- Ruddlesden-Popper strontium orthostannate [No. 139]: mBJ hole eff. mass (directional harmonic avg.) 1.642 m0
- rock-salt silver bromide [No. 225]: PBE (remark: without LO-TO splitting) highest Γ-point phonon frequency 69 1/cm [experiment: highest zone-centre phonon = 79 cm⁻¹ (290 K, far-infrared reflection)]
- monoclinic Mo3Si3C5 [No. 8], using the Nb3Si3C5 cell parameters: r²SCAN+rVV10 electronic density of states near the Fermi level (within about 0.4 eV) 0.335 states/eV per atom
- cubic Pt3Hg [No. 221]: LDA electronic density of states near the Fermi level (within about 0.2 eV) 0.936 states/eV per atom, mean Fermi velocity ⟨vF⟩ 4.036 10⁵ m/s
- cubic CaMgAgN [No. 216]: PBEsol (remark: without LO-TO splitting) highest Γ-point phonon frequency 232 1/cm
- tetragonal MnFe2Ni3 [No. 123], (001) plane strained biaxially by -1%: MEAM (force field) cell volume per atom 11.4 A^3/atom
- InGa3Al2P6 [P3m1]: r²SCAN cell volume per atom 21.2 A^3/atom
- tetragonal LaAl6 [No. 125]: MACE-MPA-0 (machine-learned potential) bulk modulus 76 GPa
- orthorhombic lithium tantalate [No. 63]: SevenNet-0 (machine-learned potential) energy relative to the R3c phase 146.0 meV per atom
- rhombohedral CuRh2N2Cl2 [No. 160]: PBEsol theoretical bandgap energy 0.00 eV
- rhombohedral NaLiNb2O6 [No. 146], (11-20) plane strained biaxially by +3%: PET-OMat-S (machine-learned potential) cell volume per atom 13.1 A^3/atom
- monoclinic HfNb [No. 8]: PBEsol calculated density 11.62 g/cm^3, mean nearest-neighbour distance 2.826 Å, lattice parameter a 10.69 Å, unit cell dimension b 3.337 Å, unit-cell parameter c 6.886 Å, conventional unit cell angle β 108.6 deg
- boron phosphide, sheet: PBE average two-dimensional elastic modulus E2D 136.8 N/m
- triclinic Sc2Nb2AuAg [No. 1], P1 ordering: PBEsol (remark: doubtful: it includes the strain energy of another functional's geometry) energy relative to the Cm ordering 1.422 meV per atom
- ReMoO6 [P4/mmm], -1% uniaxial strain along [100]: r²SCAN cell volume per atom 13.3 A^3/atom
- MgH4ZnO4 [P2/m], +2.4% biaxial strain in the (100) plane, other dimensions held: PBE+D3(BJ) strain energy Es 5.063 meV per atom, average in-plane stress (tensile positive) 4.634 GPa
- monoclinic Sc2InAlN4 [No. 10], shear strain of +5.4% between the [100] and [010] directions: SevenNet-l3i5 (machine-learned potential) strain energy Es 9.632 meV per atom, stress in shear 5.107 GPa
- cubic titanium disulfide [No. 227]: GFN1-xTB (tight binding) lowest optical-branch frequency at the BZ center (negative for an imaginary mode) 23.28 1/cm
- zinc selenide, -2.25% biaxial (110) strain at constant perpendicular cell length: PBEsol ε(0) 9.7 [experiment: unstrained ZnSe (cubic, F-43m): static permittivity = 9.1 (300 K)]
- rhombohedral Zn2HfSnO6 [No. 146], (10-10) plane strained biaxially by +0.8%: MACE-MPA-0 (machine-learned potential) strain energy Es 1.155 meV per atom, average in-plane stress (tensile positive) 1.976 GPa
- cubic aluminum fluoride [No. 221], (001) plane strained biaxially by -2%: LDA electron effective mass m* 0.57 m0
- GeTaVS6, sheet, uniaxially strained in-plane by +1.5%, normal to a shortest lattice vector: LDA electron affinity (EA) 5.60 eV
- rhombohedral CdSrNF [No. 160]: SevenNet-0 (machine-learned potential) (remark: doubtful: it relaxed to a cell whose proportions differ from the given one's by over 8%) formation energy from the elements -1.30 eV per atom
- Sn2HfZrO6 [P4/mmm]: vdW-DF-cx theoretical minimum direct band gap 1.751 eV
- corundum-type titanium(III) oxide [No. 167], (10-10) plane strained biaxially by +0.5%: LDA (remark: doubtful) electronic density of states near the Fermi level (within about 0.2 eV) 0.405 states/eV per atom
- hexagonal Ru4GeSi [No. 187]: r²SCAN+rVV10 total magnetic moment per atom 0.43 μ_B/atom
- tetragonal Fe2CoNi [No. 123], at 7.5 gigapascals: PBEsol change in cell volume -3.211 %
- trigonal HfSnS2Se2 [No. 156]: HSE06 theoretical bandgap energy 1.39 eV
- monoclinic Hf2Ta3WC6 [No. 5]: SevenNet-l3i5 (machine-learned potential) formation energy from the elements -0.66 eV per atom
- hexagonal TaNbP2 [No. 187]: PET-MAD-S 1.6 (machine-learned potential) bulk modulus 170 GPa
- cubic lanthanum aluminate [No. 221], +1.6% biaxial (001) strain at constant perpendicular cell length: PBEsol electron effective mass m* 0.53 m0
- Mo [Fm-3m]: r²SCAN (remark: doubtful: it includes the strain energy of another functional's geometry) structural energy difference ΔE relative to the bcc phase 495.7 meV per atom